Task: estimate the DFT-r2SCAN result for LiMgAuSe2 [No. 49].
Answer: static dielectric constant ε0 12.5

Q: What does DFT-HSE06 give for Sr2AuN [R-3m]?
A: The cell volume per atom is 24.7 Å3/atom.
Measurements on Sr2AuN (Cmcm) find a volume of 23.61 Å³/atom (diffraction).

Task: estimate the DFT-r2SCAN result for BaAu2InSn [I-4m2].
Answer: phonon-induced electrical resistivity parallel to the basal plane at room temperature 19.46 μΩ cm, c-axis electron-phonon resistivity at room temperature 48.29 μΩ cm, electron-phonon coupling strength λ 0.521 and electronic MFP λe (T = 300 K) 6.763 nm

Q: What does DFT-r2SCAN give for CdZn2SSe2 [No. 8]?
A: The wavenumber of the lowest-lying optical phonon at the Brillouin zone centre (negative if imaginary) is 53.02 cm^-1, the one-third of the trace of the high-frequency dielectric tensor is 6.161 and the zero-frequency electronic refractive index (directional average) is 2.482.

Task: estimate the DFT-r2SCAN result for MoSi2-type Au2Al (-1% biaxial strain in the (001) plane).
Answer: lattice strain Δd/d0 of the (001) planes 1.227 %

Q: What does DFT-PBEsol give for Sr2ZnGa3 [No. 25] (remark: doubtful: it relaxed to a cell whose proportions differ from the given one's by over 8%)?
A: The resistivity ρ at 300 K is 36.4 μΩ cm.

Q: What does HSE12 give for ZnZrTa [No. 67] (on the lattice of MgZrTa)?
A: The average DOS within approximately ±0.2 eV of the Fermi level is 0.806 states/eV per atom.

Task: estimate the DFT-r2SCAN result for NiAg2Sn2 [No. 187].
Answer: formation energy from the elements 0.01 eV atom⁻¹

Task: estimate the AM05+U result for EuIr3B2 [No. 191].
Answer: magnetic moment 1.16 μ_B/atom

Task: estimate the DFT (LDA) result for PbGe3 [No. 12].
Answer: average DOS within approximately ±0.4 eV of the Fermi level 0.167 states/eV per atom, VRH shear modulus G 34.65 GPa, modulus of elasticity (Hill average) 86.32 GPa, frequency of the highest optical mode at Γ in the computed cell 272.8 cm^-1, ν_VRH 0.245 and longitudinal wave velocity of the polycrystalline aggregate 3.846 km s⁻¹

Q: What does DFT-r2SCAN give for YCu3Al2 [No. 191]?
A: The ρ0λ along c is 10.73 10⁻¹⁶ Ω m².

Q: What does DFT-r2SCAN give for ScNi2Zn [No. 71]?
A: The lattice constant a is 4.225 Å, the lattice parameter b is 4.226 Å, the lattice constant c is 5.986 Å, the ρ is 7.076 g/cc, the average nearest-neighbor distance ⟨dNN⟩ is 2.589 Å and the average bond length from Zn to its 8 closest atoms is 2.589 Å.

Q: What does N12 give for Sb3GaN2As2 [Cmm2]?
A: The cell volume per atom is 20.9 Å3/atom.

Q: What does DFT-HSE06 give for CoSi [No. 62] (-2.4% biaxial strain in the (001) plane)?
A: The average DOS within approximately ±0.2 eV of the Fermi level is 0.148 states/eV per atom, the E_strained − E_unstrained is 16.54 meV atom⁻¹ and the mean biaxial stress (tension positive) is -10.12 GPa.

Task: estimate the DFT-PBEsol result for ZnInAlSe3S [No. 1].
Answer: one-third of the trace of the high-frequency dielectric tensor 6.939 and zero-frequency electronic refractive index (directional average) 2.634

Q: What does DFT-HSE06 give for TiVW2 [No. 65]?
A: The average DOS within approximately ±0.2 eV of the Fermi level is 0.813 states/eV per atom and the average Fermi velocity is 4.379 10⁵ m/s.